DFT (r2SCAN) gives C15 ZrMo₂ [Fd3̄m, No. 227] a bulk modulus of 196 GPa. Experimentally, it has a bulk modulus of 200.4 GPa (longitudinal and transverse sound velocities).

r²SCAN+rVV10 predicts that Al4As2S3 [Cmc21] has a net magnetic moment of 0.00 μB per atom.

DFT (r2SCAN) gives Ba3 Ge4 Zn2 [P6̄2m, No. 189] a volume of 27.4 Å³ per atom.

Boltzmann transport at a constant relaxation time (r²SCAN's bands fitted to HSE06's, with spin-orbit coupling) predicts that K1 Sb1 Se6 Zr2 [P3̄1m, No. 162] (temperature: 600, bands: hse06, doping: 21) has a Seebeck coefficient with 10²¹ electrons per cm³ at 600 K from the bands alone of -215 μV/K, a conductivity mass with 10²¹ electrons per cm³ at 600 K of 5.14 mₑ, a complexity factor with 10²¹ electrons per cm³ at 600 K of 1.1, a peak power factor with electrons at 600 K for 10 fs of 25.3 μW/(cm K²), a peak power factor with electrons at 600 K for 10 fs along the best axis of 37.1 μW/(cm K²) and a ratio of the best axis's peak power factor with electrons at 600 K to the worst axis's at that doping of 16.5.

r²SCAN+rVV10 gives Sb2TeS2 [Pnma] a shear modulus of 11 GPa and a Young's modulus of 28 GPa.

DFT (r2SCAN) predicts that C1 Pt1 Ta2 [P6₃/mmc, No. 194] has a volume of 14.2 Å³ per atom.

r²SCANh predicts that rhombohedral LaGaO₃ has a calculated least direct gap of 5.58 eV, a calculated band gap with spin-orbit coupling of 5.44 eV, a density of 7.28 g/cm³ and an energy above competing phases of -18 meV/atom. In experiments on LaGaO3 (orthorhombic perovskite, Pnma), the band gap is 4.4 eV. In experiments on LaGaO3 (perovskite, Pnma), the density is 7.208 g/cm³ (from unit-cell volume).

Ziman's formula (on r²SCAN's electron-phonon coupling, with PBEsol's spin-orbit correction) gives C2 Hf1 Zr1 [R3̄m, No. 166] (spin-orbit: if heavy) a rise of the phonon-limited resistivity with temperature at 300 K of 0.508 % per K.

hybrid DFT (HSE06) gives LiNbO3-type ZnTiO₃ [R3c, No. 161] a calculated band gap of 4.57 eV. Experimentally, ZnTiO3 (R-3) has a band gap of 3.06 eV.

DFT (r2SCAN) gives Ga1 O9 V3 [C2/c, No. 15] a bulk modulus of 44 GPa.

HSE06+D3 predicts that Ga1 In3 Sb4 [I4̄2m, No. 121] has a volume of 31.8 Å³ per atom.

Boltzmann equation in PET-OMat, on a structure that the potential relaxed and DFT didn't predicts that Au2 Fe1 O4 Rh1 [R3̄m, No. 166] (temperature: 300) has a mean lattice thermal conductivity at 300 K by the Boltzmann equation in a learned potential of 27.17 W/(m K), a lattice thermal conductivity in its best direction at 300 K by the Boltzmann equation in a learned potential of 29.81 W/(m K), a lattice thermal conductivity in its worst direction at 300 K by the Boltzmann equation in a learned potential of 25.86 W/(m K), a ratio of the best direction's lattice thermal conductivity to the worst's at 300 K by the Boltzmann equation in a learned potential of 1.15, a mean lattice thermal conductivity with one isotope of each element at 300 K by the Boltzmann equation in a learned potential of 27.21 W/(m K) and a mean width of the phonons, as a share of their frequency, at 300 K by the Boltzmann equation in a learned potential of 1.13 %.